First-principles data

Q: What does r2SCAN+rVV10 give for cesium arsenic bromide (space group P3̄m1, no. 164)?
A: The calculated least direct gap is 2.10 eV.

Task: estimate the r2SCAN meta-GGA result for Ba2IF3 (space group P-3m1).
Answer: calculated least direct gap 5.47 eV and calculated band gap with spin-orbit coupling 5.15 eV

Task: estimate the HSE06 hybrid DFT result for BaCuNiF7 (space group C2).
Answer: calculated least direct gap 1.93 eV

Task: estimate the HSE06 hybrid DFT result for ZnCrO(PO₄) (space group C2/c, no. 15).
Answer: calculated least direct gap 4.31 eV

Q: What does HSE06 hybrid DFT give for Ba₃Pu₂O₅S₂ (space group I4/mmm, no. 139)?
A: The calculated least direct gap is 3.15 eV.

Q: What does HSE06 hybrid DFT give for Zn₂SnSiAs₄ (space group I4̄, no. 82)?
A: The calculated least direct gap is 1.37 eV, the calculated band gap with spin-orbit coupling is 1.26 eV and the calculated least direct gap with spin-orbit coupling is 1.26 eV.

Task: estimate the HSE06 hybrid DFT result for Sr₂DyMoO₆ (space group P2₁/c, no. 14) (remark: 4f levels left out).
Answer: calculated least direct gap 1.37 eV

Q: What does GW (G0W0 from r2SCAN) give for Ag₂PdP₂O₇ (space group C2/c, no. 15)?
A: The calculated least direct gap is 3.73 eV, the quasiparticle weight at valence top is 0.74, the quasiparticle weight at conduction bottom is 0.74, the calculated band gap with spin-orbit coupling is 3.67 eV and the calculated least direct gap with spin-orbit coupling is 3.68 eV.

Task: estimate the HSE06 hybrid DFT result for EuPtSbO₆ (space group P3̄1c, no. 163).
Answer: calculated least direct gap 2.24 eV

Q: What does HSE06 hybrid DFT give for Al2Mo3O12 (space group Pbcn)?
A: The calculated least direct gap is 5.34 eV and the calculated band gap with spin-orbit coupling is 5.29 eV.

Q: What does HSE06 hybrid DFT give for Ba2CuTeO6 (space group I4/mmm)?
A: The calculated least direct gap is 3.09 eV and the calculated band gap with spin-orbit coupling is 2.96 eV.

Q: What does HSE06 hybrid DFT give for FeF2 (space group C2/m)?
A: The calculated least direct gap is 3.78 eV.

Q: What does GW (G0W0 from r2SCAN) give for Sr₃Al₃Ge₂SbO₁₄ (space group P321, no. 150)?
A: The calculated least direct gap is 6.64 eV, the quasiparticle weight at valence top is 0.79, the quasiparticle weight at conduction bottom is 0.85, the calculated band gap with spin-orbit coupling is 6.58 eV and the calculated least direct gap with spin-orbit coupling is 6.64 eV.

Q: What does HSE06 hybrid DFT give for CaHAt₂ (space group P1̄, no. 2)?
A: The calculated least direct gap is 4.41 eV, the calculated band gap with spin-orbit coupling is 3.42 eV and the calculated least direct gap with spin-orbit coupling is 3.42 eV.

Q: What does r2SCAN+U+rVV10 give for Na₃Tl₃CoBr₈ (space group R3̄m, no. 166)?
A: The calculated least direct gap is 2.36 eV and the calculated band gap with spin-orbit coupling is 2.31 eV.

Q: What does HSE06 hybrid DFT give for C₃H₂KN₅O₅ (space group P2₁/c, no. 14)?
A: The calculated least direct gap is 3.07 eV and the calculated band gap with spin-orbit coupling is 3.07 eV.

Task: estimate the HSE06 hybrid DFT result for NaLaIn₂Br₆ (space group R3, no. 146).
Answer: calculated least direct gap 4.09 eV and calculated band gap with spin-orbit coupling 3.98 eV

Task: estimate the HSE06 hybrid DFT result for CsLiPuBr6 (space group P-31c).
Answer: calculated least direct gap 2.25 eV

Q: What does HSE06 hybrid DFT give for SrCoGe₂O₆ (space group C2/c, no. 15)?
A: The calculated least direct gap is 3.55 eV.

Task: estimate the HSE06 hybrid DFT result for K2Sb(SO4)F3 (space group P212121).
Answer: calculated least direct gap 6.28 eV, calculated band gap with spin-orbit coupling 6.19 eV and calculated least direct gap with spin-orbit coupling 6.22 eV

Q: What does HSE06 hybrid DFT give for FrCl₃ (space group Pnma, no. 62)?
A: The calculated least direct gap is 3.86 eV, the calculated band gap with spin-orbit coupling is 3.77 eV and the calculated least direct gap with spin-orbit coupling is 3.81 eV.

Q: What does HSE06 hybrid DFT give for Na2TbYSe4 (space group P2/m) (remark: 4f levels left out)?
A: The calculated least direct gap is 2.63 eV.

Task: estimate the HSE06 hybrid DFT result for seleninyl fluoride (space group Pca2₁, no. 29).
Answer: calculated least direct gap 5.50 eV and calculated band gap with spin-orbit coupling 5.48 eV

Task: estimate the HSE06 hybrid DFT result for tin monoxide (space group Pmn2₁, no. 31).
Answer: calculated least direct gap 2.77 eV, calculated band gap with spin-orbit coupling 2.00 eV and calculated least direct gap with spin-orbit coupling 2.69 eV
As measured, SnO (P4/nmm) has a smallest direct gap of 2.5 eV and a band gap of 0.7 eV.

Q: What does HSE06 hybrid DFT give for TlTeS₃ (space group C2/m, no. 12)?
A: The calculated least direct gap is 1.38 eV, the calculated band gap with spin-orbit coupling is 0.83 eV and the calculated least direct gap with spin-orbit coupling is 1.25 eV.

Q: What does HSE06 hybrid DFT give for BaCo2N2 (space group I4/mcm)?
A: The calculated least direct gap is 1.43 eV.

Q: What does HSE06 hybrid DFT give for RbPSe₃ (space group P3₁21, no. 152)?
A: The calculated least direct gap is 1.92 eV and the calculated band gap with spin-orbit coupling is 1.90 eV.

Q: What does r2SCAN meta-GGA give for Ba2Pb2Cu2TaO8Cl (space group P4/mmm)?
A: The calculated least direct gap is 0.84 eV and the calculated band gap with spin-orbit coupling is 0.58 eV.

Q: What does HSE06 hybrid DFT give for C₁₃H₁₃BrN₂O₄ (space group P1̄, no. 2)?
A: The calculated least direct gap is 3.04 eV and the calculated band gap with spin-orbit coupling is 3.01 eV.

Q: What does HSE06 hybrid DFT give for Sr₂PbUS₆ (space group R3, no. 146)?
A: The calculated least direct gap is 1.71 eV, the calculated band gap with spin-orbit coupling is 1.05 eV and the calculated least direct gap with spin-orbit coupling is 1.42 eV.

Q: What does HSE06 hybrid DFT give for Tl₂PbRh₂O₆ (space group C2/m, no. 12)?
A: The calculated least direct gap is 1.79 eV, the calculated band gap with spin-orbit coupling is 1.69 eV and the calculated least direct gap with spin-orbit coupling is 1.76 eV.

Task: estimate the HSE06 hybrid DFT result for C14H7N3O6 (space group P2/c).
Answer: calculated least direct gap 3.33 eV and calculated band gap with spin-orbit coupling 3.14 eV